DFT results

[r²SCAN] LiMn2Ge (Fm-3m): average volume per atom = 14 Å³ per atom
[r²SCAN] tetragonal Li7H3O2 (I4/mmm, no. 139): average volume per atom = 10 Å³ per atom
[r2SCAN+U] cubic Ar2SrMoF6 (Fm-3m, no. 225): average volume per atom = 17 Å³ per atom
[r2SCAN+rVV10] MnPtSe3 (C2/m): average volume per atom = 22 Å³ per atom
[r2SCAN+U] monoclinic sodium iron scandium oxide Na2FeScO4 (P2/m, no. 10): average volume per atom = 11 Å³ per atom
[r2SCAN+rVV10] Si2O3(OH)2·3H2O (P1): average volume per atom = 11 Å³ per atom
[r²SCAN] tetragonal hafnium ruthenium silicide HfRu2Si2 (I4/mmm, no. 139): average volume per atom = 15 Å³ per atom
[r²SCAN] trigonal HgSb2O6 (P-31m, no. 162): average volume per atom = 13 Å³ per atom
[r2SCAN+U] MgFe2TiO6 (R3): average volume per atom = 10 Å³ per atom
[r²SCAN] orthorhombic Y-Co-Ni compound YCoNi4 (Pmc2_1, no. 26): average volume per atom = 13 Å³ per atom
[PBEsol] A15 Zr3Sn (Pm-3n): average volume per atom = 22 Å³ per atom [experiment: volume = 22.31 Å³/atom (diffraction)]
[r2SCAN+rVV10] monoclinic sodium protactinium fluoride Na2PaF7 (C2/c, no. 15): average volume per atom = 13 Å³ per atom
[r2SCAN+rVV10] rhombohedral Ge2TeI2 (R-3m, no. 166): average volume per atom = 32 Å³ per atom
[r2SCAN+rVV10] orthorhombic ordered Mg0.5Cd0.5Se (Cmmm, no. 65): average volume per atom = 28 Å³ per atom
[r²SCAN] orthorhombic LiBeBO3 (C222, no. 21): average volume per atom = 7 Å³ per atom [experiment: LiBeBO3 (P-1): volume = 8.54 Å³/atom (293 K, diffraction)]
[r²SCAN] Hf3Nb2Ge3 (P63/mcm): average volume per atom = 18 Å³ per atom
[r²SCAN] orthorhombic sodium titanium fluoride NaTiF4 (Cmmm, no. 65): average volume per atom = 13 Å³ per atom [experiment: NaTiF4 (Pbcn): volume = 13.21 Å³/atom (diffraction)]
[r²SCAN] tetragonal potassium copper manganese fluoride K2CuMnF8 (P4/m, no. 83): average volume per atom = 14 Å³ per atom
[PBE] orthorhombic cesium cobalt oxide Cs2CoO3 (Cmcm, no. 63): average volume per atom = 23 Å³ per atom
[r²SCAN] CrB-type HfPt: average volume per atom = 19 Å³ per atom [experiment: HfPt (Pm-3m): volume = 16.85 Å³/atom (diffraction)]
[r2SCAN+rVV10] orthorhombic Cs-Zn-Pb compound Cs2ZnPb (Cmcm, no. 63): average volume per atom = 43 Å³ per atom
[r²SCAN] monoclinic NaSi2BO6 (C2, no. 5): average volume per atom = 12 Å³ per atom
[HSE06+D3] CuInGeSe4 (I-4): average volume per atom = 24 Å³ per atom
[r²SCAN] trigonal lithium copper chloride Li4CuCl5 (P3m1, no. 156): average volume per atom = 17 Å³ per atom